DFT results

According to Boltzmann equation in r²SCAN+rVV10, GaSbS4 (P2/m) has a proportion of κ_L due to wave-like phonon tunnelling at 300 K (Boltzmann equation, r2SCAN) of 3.00 %, an anisotropy factor κ_lat(max)/κ_lat(min) at T = 300 K from the BTE with the r2SCAN meta-GGA of 4.44, a κ_lat along the lowest-conductivity axis (T = 300 K, BTE, r²SCAN) of 1.92 W/m-K, an average phonon broadening relative to mode frequency at 300 K from the BTE with the r2SCAN functional of 3.00 % and an average lattice thermal conductivity at 300 K from the Boltzmann transport equation with r2SCAN of 5.84 W/m-K. According to DFT (r2SCAN), FeGaAl (I4mm) has a mean atomic volume of 13 Å3/atom. At the DFT (r2SCAN) level, Zr5Sb3N (P63/mcm) shows a computed E_gap of 0.0 eV. According to r²SCAN with independent particles and HSE06's gap, at long wavelengths, ordered InSe0.5S0.5 (P3m1) has an independent-particle birefringence Δn in the long-wavelength limit of 0.146 and a static refractive index in the independent-particle approximation of 2.65. At the r²SCAN+rVV10 level, AgInGeSe4 (I-4) shows a computed minimum direct band gap of 1.36 eV. According to DFT (r2SCAN), Zr4N (P-3m1) has a bulk modulus B of 121 GPa. At the hybrid DFT (HSE06) level, SrBiSe2F (Pmn21) shows a computed minimum direct band gap of 1.03 eV. According to phonons alone in PBEsol, with the spins held in order, at 300 K, WMo2MnB4 (Imm2) has an electron-phonon resistivity ρ_e-ph at T = 300 K of 22.45 μΩ·cm and an electron MFP for e-ph scattering ℓ_e-ph(300 K) of 7.3 nm. According to Boltzmann equation in r²SCAN, ordered Cd0.5Zn0.5Te (I-42d) has a proportion of κ_L due to wave-like phonon tunnelling at 300 K (Boltzmann equation, r2SCAN) of 2.00 %, an anisotropy factor κ_lat(max)/κ_lat(min) at T = 300 K from the BTE with the r2SCAN meta-GGA of 1.08, a κ_lat along the lowest-conductivity axis (T = 300 K, BTE, r²SCAN) of 5.20 W/m-K, an average phonon broadening relative to mode frequency at 300 K from the BTE with the r2SCAN functional of 1.40 % and a κ_l,avg at T = 300 K (r²SCAN) of 5.48 W/m-K. As measured, Cd0.5Zn0.5Te (alloy, F-43m) has a thermal conductivity of 2.473 W/(m K) (295 K, photopyroelectric diffusivity and effusivity). According to DFT (r2SCAN), Pt5Se4 (I4/m) has a theoretical density of 11.51 g/cm³, a formation energy with respect to competing phases of 227 meV per atom, a cohesive energy E_c of 4.43 eV/atom and a density of states at the Fermi energy of 0.56 per eV per atom. Measurements on Pt5Se4 (P21/c) find a density of 12.98 g/cm³ (X-ray density, X-ray diffraction). According to DFT (r2SCAN), YFe3 (R-3m) has a mean atomic volume of 16 Å3/atom. According to AMSET (on r²SCAN's bands), orthorhombic LaInO3 (Pnma) has a μ_n (photodiode) of 50.6 cm2/V·s and a μ_h (photodiode) of 10.6 cm2/V·s.